* Al2Si2SbP (Pc), 2 + 2 superlattice: r2SCAN meta-GGA mean atomic volume 23.1 A^3/atom
* Ge2SnPbC2 (Imm2), 1 + 1 superlattice: MACE-MPA-0 (machine-learned potential) (remark: doubtful: the cells may differ in a second way, such as a distortion that only some of them made, so their differences needn't come from the stated change) mean atomic volume 20.1 A^3/atom
* In4AuSb (R-3m): DFT (PBEsol) mean atomic volume 26.8 A^3/atom
* BaSrCaMgCd2Sb2As2 (Cm), 2 + 2 superlattice: DFT (PBEsol) mean atomic volume 27.9 A^3/atom
* In2AlPBi2 (I-4m2): DFT (PBEsol) mean atomic volume 31.2 A^3/atom
* Ni3CoSe2S2 (Cmm2), 1 + 1 superlattice: PET-OMat-S (machine-learned potential) mean atomic volume 17.9 A^3/atom
* Hf4Sc2AsP (C2/m), 2 + 2 superlattice: r2SCAN meta-GGA mean atomic volume 20.0 A^3/atom
* PtMnFe2 (P-6m2): optB88-vdW mean atomic volume 13.5 A^3/atom
* CaO (burnt lime): rigid-ion Morse (force field) mean atomic volume 13.6 A^3/atom; vs measured: volume 13.97 Å³/atom (293 K, diffraction)
* CsKCAs2 (Cm), 3 + 3 superlattice: HSE06 hybrid DFT mean atomic volume 37.3 A^3/atom
* Au4CuIn (Cmmm): HSE12s mean atomic volume 17.4 A^3/atom
* RhMn3Ti2Zr2 (P4/mmm), 4 + 4 superlattice: DFT (PBEsol) (remark: doubtful: it relaxed to a cell whose proportions differ from the given one's by over 8%) mean atomic volume 14.5 A^3/atom